{"formula": "ordered Ta0.5Nb0.5", "sg": "Pm-3m", "xc": "PBE", "D(E) averaged from about 0.4 eV below to about 0.4 eV above EF [states/eV per atom]": 1.374, "polycrystalline shear modulus in the Voigt-Reuss-Hill approximation [GPa]": 49.55, "VRH-averaged elastic modulus E [GPa]": 136.3, "maximum phonon frequency at Γ (simulation cell) [cm^-1]": 190.8, "Poisson's ratio (Hill)": 0.376, "speed of sound (longitudinal, polycrystalline) [km s⁻¹]": 4.465}
{"formula": "VZr2N3", "sg": "I4/mmm", "xc": "PBEsol", "remark": "not the ground state", "bulk modulus B0 [GPa]": 250}
{"formula": "AlB2-type vanadium diboride", "case": "uniaxial strain ε = +0.75% along [11-20]", "xc": "AM05", "D(E) averaged from about 0.2 eV below to about 0.2 eV above EF [states/eV per atom]": 0.389, "mean Fermi speed [10⁵ m/s]": 5.025, "polarization-averaged intraband plasma energy [eV]": 6.161, "direction-averaged resistivity scaling figure of merit (ρ0λ) [10⁻¹⁶ Ω m²]": 7.051, "E(ε) − E(0) [meV atom⁻¹]": 0.847, "axial stress under uniaxial loading (tensile positive) [GPa]": 4.878}
{"formula": "TiNi (nickel titanium)", "sg": "P4/nmm", "xc": "PBEsol", "in-plane ρ0 × λ (⊥ c) [10⁻¹⁶ Ω m²]": 7.894, "ρλ along the c-axis [10⁻¹⁶ Ω m²]": 13.77}
{"formula": "YScGa2N4", "sg": "P4mm", "xc": "LDA", "remark": "doubtful", "hole conductivity effective mass (directional harmonic mean) [m_0]": 0.392}
{"formula": "alpha-Zr", "sg": "P63/mmc", "xc": "PW91", "ρλ along the c-axis [10⁻¹⁶ Ω m²]": 10.27}
{"formula": "NbIr2Al", "sg": "P4/mmm", "xc": "WC", "calculated band gap Eg [eV]": 0.00}
{"formula": "LuC2 (lutetium dicarbide)", "sg": "I4/mmm", "case": "with the lattice vectors of YC2", "xc": "vdW-DF-cx", "D(E) averaged from about 0.2 eV below to about 0.2 eV above EF [states/eV per atom]": 0.251, "mean Fermi speed [10⁵ m/s]": 9.575}
{"formula": "ordered Rb0.5K0.5F", "sg": "P4/mmm", "xc": "PET-OMAD-S (machine-learned potential)", "volume per atom [Å³/atom]": 20.6}
{"formula": "fcc copper", "case": "at p = 4.5 GPa", "xc": "GFN1-xTB (tight binding)", "volume per atom [Å³/atom]": 13.2, "observed": "Cu (Fm-3m) at ambient pressure: volume = 11.81 Å³/atom (diffraction)"}
{"formula": "NbTaMo", "sg": "I4mm", "xc": "PBEsol", "theoretical density [g/cm³]": 12.24, "⟨dNN⟩ [Å]": 2.754, "a-axis lattice constant [Å]": 3.208, "unit-cell parameter c [Å]": 9.748, "⟨d⟩ from the Ta site to its 8 NNs [Å]": 2.811}
{"formula": "NbWSi4", "sg": "P4/mmm", "xc": "PET-OMAD-S (machine-learned potential)", "elastic constant C44 [GPa]": 150.1, "Poisson's ratio (Hill)": 0.206, "speed of sound (longitudinal, polycrystalline) [km s⁻¹]": 6.870, "S-wave velocity of the polycrystalline material [km s⁻¹]": 4.179, "ΘD (elastic) [K]": 572.0}
{"formula": "antifluorite rubidium sulphide", "case": "biaxially strained by -0.8% in the (001) plane", "xc": "PBE0@PBE", "calculated smallest valence-to-conduction band gap at the same k-point [eV]": 4.227}
{"formula": "rock-salt titanium monocarbide", "sg": "Fm-3m", "case": "biaxially strained by -0.8% in the (110) plane", "xc": "GFN1-xTB (tight binding)", "E(ε) − E(0) [meV atom⁻¹]": 1.903, "average in-plane stress (tensile positive) [GPa]": -4.053}
{"formula": "L21 TaRu2Ga", "xc": "PBEsol", "bulk modulus B0 [GPa]": 266}
{"formula": "HfAu2In", "sg": "Fm-3m", "xc": "PBEsol", "remark": "doubtful", "mean Fermi speed [10⁵ m/s]": 8.109}
{"formula": "Au2S (aurous sulfide)", "sg": "Pn-3m", "xc": "MACE-MPA-0 (machine-learned potential)", "volume per atom [Å³/atom]": 25.1, "observed": "volume = 21.09 Å³/atom (diffraction)"}
{"formula": "GaBAs2", "sg": "P-4m2", "xc": "PBEsol", "bulk modulus B0 [GPa]": 96}
{"formula": "Ti3CN2", "sg": "P-3m1", "xc": "r2SCAN", "theoretical density [g/cm³]": 5.242, "⟨dNN⟩ [Å]": 2.120, "a-axis lattice constant [Å]": 3.016, "unit-cell parameter c [Å]": 7.385, "⟨d⟩ from the Ti site to its 6 NNs [Å]": 2.132}
{"formula": "brucite MgH2O2", "xc": "PBE+D3(BJ)", "calculated smallest valence-to-conduction band gap at the same k-point [eV]": 4.497}
{"formula": "rock-salt magnesium selenide", "xc": "GW (G0W0@PBE)", "calculated smallest valence-to-conduction band gap at the same k-point [eV]": 3.881, "observed": "MgSe (zincblende, F-43m): band gap = 4.0 eV"}
{"formula": "NiRuCu2", "sg": "I4/mmm", "xc": "PBEsol", "elastic constant C12 [GPa]": 198.4, "elastic constant C13 [GPa]": 189.2, "elastic constant C33 [GPa]": 249.1, "elastic constant C44 [GPa]": 116.6, "maximum site-projected spin moment [μB]": 0.899, "polarization-averaged intraband plasma energy [eV]": 3.459}
{"formula": "zinc-blende beryllium sulphide", "case": "uniaxial strain ε = -3% along [111]", "xc": "PET-OMAD-S (machine-learned potential)", "E(ε) − E(0) [meV atom⁻¹]": 7.692, "axial stress under uniaxial loading (tensile positive) [GPa]": -5.772}
{"formula": "NbMoHfC", "sg": "P-6m2", "xc": "PBEsol", "theoretical density [g/cm³]": 10.39, "⟨dNN⟩ [Å]": 2.361, "a-axis lattice constant [Å]": 3.082, "unit-cell parameter c [Å]": 14.74, "⟨d⟩ from the Hf site to its 12 NNs [Å]": 3.075}
{"formula": "tetragonal germanium oxide", "case": "biaxially strained by -3.6% in the (001) plane", "xc": "CHGNet 0.3.0 (machine-learned potential)", "volume per atom [Å³/atom]": 9.3, "observed": "unstrained GeO2 (P42/mnm): volume = 9.26 Å³/atom (diffraction)"}
{"formula": "2H-carborundum", "sg": "P63mc", "xc": "PBE0", "calculated smallest valence-to-conduction band gap at the same k-point [eV]": 5.861, "observed": "SiC (cubic, F-43m): smallest direct gap = 6.0 eV (300 K)"}
{"formula": "cubic aluminium antimonide", "xc": "LAK", "volume per atom [Å³/atom]": 30.8, "observed": "volume = 28.86 Å³/atom (diffraction)"}
{"formula": "NbTiN2", "sg": "P4/nmm", "xc": "PBEsol", "theoretical density [g/cm³]": 7.048, "⟨dNN⟩ [Å]": 2.103, "a-axis lattice constant [Å]": 3.043, "unit-cell parameter c [Å]": 8.589, "⟨d⟩ from the Nb site to its 6 NNs [Å]": 2.169}
{"formula": "ordered Cd0.25Zn0.75O", "sg": "P-43m", "xc": "PBEsol", "remark": "without LO-TO splitting", "highest optical phonon frequency at Γ [cm^-1]": 512}
{"formula": "zinc-blende indium(III) antimonide", "xc": "LDA", "volume per atom [Å³/atom]": 33.2, "observed": "volume = 33.98 Å³/atom (diffraction)"}
{"formula": "KBiS2", "sg": "R-3m", "case": "on the lattice of TlBiS2", "xc": "LDA", "CBM effective mass [m_0]": 0.22}
{"formula": "Ge2SiC", "sg": "P-4m2", "case": "-1% uniaxial strain along [001]", "xc": "PBE", "D(E) averaged from about 0.2 eV below to about 0.2 eV above EF [states/eV per atom]": 0.053}